{"compound": "orthorhombic InPbI₃", "space_group": "Cmcm", "method": "GGA-PBEsol", "remark": "without LO-TO splitting", "top optical phonon [cm⁻¹]": 106}
{"compound": "ZrGeO4", "space_group": "R-3m", "method": "GGA-PBEsol", "volume [Å³ per atom]": 10.0, "experiment": "ZrGeO4 (I41/a): volume 10.41 Å³/atom (diffraction)"}
{"compound": "trigonal Mg₄BC", "space_group": "P3̄m1", "system": "P3̄m1 site ordering, fraction of unlike pairs = 0%", "method": "PET-OMat-S (machine-learned potential)", "energy relative to the P3m1 order [meV/atom]": 200.5}
{"compound": "Mn2Al3Ga3", "space_group": "P2/m", "method": "HSE06 hybrid DFT", "density of states within about 0.2 eV of the Fermi level [states/eV per atom]": 0.329, "spin polarisation near the Fermi level [%]": -15.07, "largest spin moment on one atom [μB]": 3.630}